AuSb (P21/m)
functional: DFT (PBEsol)
density of states within about 0.2 eV of the Fermi energy: 0.418 states/eV per atom
mean Fermi speed: 10.53 10⁵ m/s
Hill-averaged shear modulus G_H: 24.91 GPa
Young's modulus E in the Hill approximation: 69.21 GPa
ν (Hill average): 0.389
polycrystalline longitudinal sound velocity: 3.365 km/s

MgS (P4₂/mnm, #136), biaxial ε_∥ = -1%, (110) plane
functional: PET-MAD-S 1.6+D3(BJ) (machine-learned potential)
V/N: 23.1 Å³ per atom
experiment: unstrained MgS (Fm-3m): volume 17.61 Å³/atom (diffraction)